At the the Hubbard-I limit (on PBEsol, with multiplets scaled to measurement) level, Tm₂BeB₃C₂ (Pmc2₁) shows a Hubbard-I f-ion valence of 3 and a Hubbard-I charge-transfer energy ΔCT (filled bands → f shell) of 2.6 eV.
At the the Hubbard-I limit (on PBEsol, with multiplets scaled to measurement) level, cubic praseodymium dihydride shows a Hubbard-I f-ion valence of 3 and a Hubbard-I charge-transfer energy ΔCT (filled bands → f shell) of 2.6 eV.